According to hybrid DFT (HSE06), Tl₂Hg₃Te₄ in C2/c has a theoretical band gap of 1.3 eV. Experimentally, it has an optical gap of 0.9 eV (at an unstated temperature).
At the hybrid DFT (HSE06) level, SrCa2ZnSe4 in Cmcm shows a theoretical band gap of 2.7 eV.
At the hybrid DFT (HSE06) level, C18H22MgO14 in P-1 shows a theoretical band gap of 4.2 eV.
At the r²SCAN+rVV10 level, NaPuCl₆ in Fm3̄m shows a theoretical band gap of 0.9 eV.
According to hybrid DFT (HSE06), Tl₂CaMnCl₆ in R3̄ has a theoretical band gap of 5.2 eV.
According to hybrid DFT (HSE06), BaYFe₂O₅ in P4/mmm has a theoretical band gap of 1.6 eV.
According to hybrid DFT (HSE06), Zr3Au4Ge2 in P-62m has a theoretical band gap of 0.0 eV.
At the hybrid DFT (HSE06) level, In2SnTeO8 in Cmmm shows a theoretical band gap of 2.5 eV.
According to hybrid DFT (HSE06), Mg₆ZnMnO₈ in P4/mmm has a theoretical band gap of 3.3 eV.
According to hybrid DFT (HSE06), Ca₂MnN₃ in Cmce has a theoretical band gap of 1.8 eV.
At the hybrid DFT (HSE06) level, K₃AgCo₂F₉ in C2/m shows a theoretical band gap of 0.9 eV.
According to hybrid DFT (HSE06), C₆H₆KNaO₇ in P1̄ has a theoretical band gap of 6.5 eV.
According to hybrid DFT (HSE06), Bi₂(O₂)F₆ in P2₁/c has a theoretical band gap of 4.2 eV.
According to hybrid DFT (HSE06), CsBe₂AcF₈ in R3̄ has a theoretical band gap of 8.6 eV.
At the hybrid DFT (HSE06) level, Cs2Cu2Br5 in C2/m shows a theoretical band gap of 0.0 eV.
At the DFT (r2SCAN) level, Hf₄PdGa in P4/mcc shows a theoretical band gap of 0.0 eV.
According to hybrid DFT (HSE06), Cs₄BaV₆O₁₈ in R3c has a theoretical band gap of 4.7 eV.
According to hybrid DFT (HSE06), BaScO₃ in Pm3̄m has a theoretical band gap of 0.0 eV.
At the hybrid DFT (HSE06) level, ZnGe(PO₄)₂ in C2/m shows a theoretical band gap of 5.1 eV.
At the DFT (r2SCAN) level, VRu₂Ir in P1 shows a theoretical band gap of 0.0 eV.
At the DFT (r2SCAN) level, Cr₂MnSi in Immm shows a theoretical band gap of 0.0 eV.
At the GW (G0W0@r²SCAN) level, rubidium guanidinate in Pnma shows a theoretical band gap of 6.6 eV.
At the DFT (r2SCAN) level, Ti2PdAu in P4/mmm shows a theoretical band gap of 0.0 eV.
According to hybrid DFT (HSE06), CsNa2Be6(BO3)5 in C2 has a theoretical band gap of 6.2 eV.